Simulation summary

* MgNiSi (P4/nmm, no. 129), Cu substituting for Ni, 1 in 8: DFT-r2SCAN a-axis lattice constant 3.868 Å, lattice parameter c 6.007 Å, mean distance between the dopant and its 4 nearest neighbours 2.369 Å, relative change in volume per atom 0.660 %
* MoVS<sub>3</sub>Se (Pmm2, no. 25), neutral Se-on-S antisite defect (site 3 of 3), 24-atom cell: DFT (LDA) D(E) averaged from about 0.4 eV below to about 0.4 eV above E<sub>F</sub> 0.544 states/eV per atom
* Ga<sub>3</sub>N<sub>2</sub>P (110) (Cmc2<sub>1</sub>, no. 36), 10.2 Å film: DFT-HSE06 VBM depth below vacuum 6.29 eV
* wurtzite InP, Al substituting for In, 1 in 24: DD-r2SCANH calculated widest DOS gap near the Fermi level E<sub>F</sub> 1.748 eV, calculated occupied-unoccupied gap 1.748 eV; vs observed: InP (P63mc): band gap 1.42 eV (nanostructure, 300 K, photoluminescence)
* InBN<sub>2</sub> (110) (I-42d, no. 122), 7.9 Å film: DFT-r2SCAN VBM depth below vacuum 5.10 eV
* NaMgIrH<sub>6</sub> (F-43m, no. 216), neutral Na-on-Mg antisite defect, 36-atom cell, from the pure elements: DFT-r2SCAN formation energy 2.51 eV
* MgY<sub>2</sub>Sc (P4mm, no. 99), neutral Mg-on-Sc antisite defect, 32-atom cell: DFT-PBEsol D(E) averaged from about 0.4 eV below to about 0.4 eV above E<sub>F</sub> 1.346 states/eV per atom
* SrAuP (Cmc2<sub>1</sub>, no. 36): DFT-r2SCAN formation energy from the elements -0.96 eV/atom
* ZnIn2Se2S2 (Cmm2): vdW-DF cell volume per atom 28.2 A^3/atom
* Hf<sub>2</sub>PtSe<sub>3</sub>Te<sub>3</sub> (Cm, no. 8): rVV10 calculated electronic band gap 0.19 eV
* Sc<sub>2</sub>AsS (11-20) (R-3m, no. 166), 13.1 Å film: DFT-HSE06 D(E) averaged from about 0.2 eV below to about 0.2 eV above E<sub>F</sub> 0.379 states/eV per atom
* YNi<sub>5</sub>B<sub>2</sub> (Immm, no. 71): DFT-r2SCAN a-axis lattice constant 3.450 Å, lattice parameter b 6.104 Å, lattice parameter c 8.371 Å
* CaRh3Ga2 (P6/mmm): DFT-r2SCAN a-axis lattice constant 5.600 Å, lattice parameter c 3.777 Å
* Sc<sub>2</sub>CuGa<sub>3</sub> (11-20) (P3m1, no. 156), 10.5 Å film: DFT-PBEsol work function φ 4.26 eV
* SrV<sub>3</sub>O<sub>8</sub> (100) (C2/m, no. 12), 4.3 Å film: r2SCAN+SOC VBM depth below vacuum 6.02 eV
* Ag<sub>2</sub>TcI<sub>6</sub> (R-3, no. 148), two-dimensional crystal, 2 layers: r2SCAN+rVV10 energy of cleavage 0.29 J/m^2
* Cr2SnSi3 (C2): r2SCAN0 (remark: doubtful) calculated electronic band gap 1.13 eV
* YPt<sub>5</sub>Pd<sub>2</sub> (Pbam, no. 55), Cu substituting for Pd, 1 in 8: HISS D(E) averaged from about 0.4 eV below to about 0.4 eV above E<sub>F</sub> 0.515 states/eV per atom
* Ta<sub>5</sub>NbAs<sub>3</sub>P<sub>3</sub> (P3m1, no. 156), S substituting for P (site 1 of 3), 1 in 9: DFT-r2SCAN D(E) averaged from about 0.4 eV below to about 0.4 eV above E<sub>F</sub> 0.177 states/eV per atom
* SrY<sub>2</sub>O<sub>4</sub> (Fd-3m, no. 227), In substituting for Y, 1 in 8: r2SCAN-L (remark: doubtful: it includes the strain energy of another functional's geometry) ΔE<sub>sub</sub> 5.12 eV
* V2Co2Au (P4/mbm), (100) surface, 6.8 Å film: DFT-PBEsol (remark: doubtful: the cells may be in different spin or electronic states, so their differences needn't come from the stated change) surface energy σ 2.66 J/m^2
* Pt<sub>3</sub>CuAl<sub>2</sub> (110) (P4/mmm, no. 123), 4.0 Å film: DFT-r2SCAN surface energy σ 1.68 J/m^2
* ordered Rb<sub>0.75</sub>K<sub>0.25</sub>H (Pm-3m, no. 221), F substituting for H (next to 2 K and 4 Rb), 1 in 16: DFT-HSE06 calculated widest DOS gap near the Fermi level E<sub>F</sub> 3.727 eV, calculated occupied-unoccupied gap 3.727 eV
* Sr<sub>2</sub>Ag<sub>2</sub>In (100) (C2/c, no. 15), 10.3 Å film: DFT-HSE06 (remark: doubtful: it includes the strain energy of another functional's geometry) surface energy σ 0.54 J/m^2
* TiTa<sub>4</sub>C<sub>4</sub> (I4/m, no. 87): DFT-HSE06 (remark: doubtful: it includes the strain energy of another functional's geometry) formation energy from the elements -0.83 eV/atom
* La2Pd2In (P4/mbm), (100) surface, 11.7 Å film: DFT-HSE06 calculated electronic band gap 0.00 eV
* Zr2Mo3Si4 (P21/c): DFT-HSE06 (remark: doubtful: it includes the strain energy of another functional's geometry) formation energy from the elements -0.75 eV/atom
* NaLiTe (P4/nmm, no. 129): DFT-PBEsol formation energy from the elements -0.99 eV/atom
* ZrAl<sub>3</sub> (C2/m, no. 12), Hf substituting for Zr, 1 in 8: DFT-r2SCAN D(E) averaged from about 0.4 eV below to about 0.4 eV above E<sub>F</sub> 0.245 states/eV per atom
* Ba2CoSi2O7 (C2/c), neutral H interstitial, 24-atom cell: MGGAC cell spin magnetic moment 5.002 μB, max. atomic spin moment m<sub>s</sub> 2.719 μB
* NbFeNiGa (I-4m2, no. 119): PET-OMat-S (machine-learned potential) softest optical mode frequency at q = 0 (negative if unstable) 138.9 1/cm
* Sc<sub>4</sub>Pd<sub>2</sub>Ag, (0001)-cut slab, about 15 Å thick (on the ordered crystal's own axes), with Er for the outermost Sc: DFT-PBEsol net magnetic moment μ 0.35 μB/atom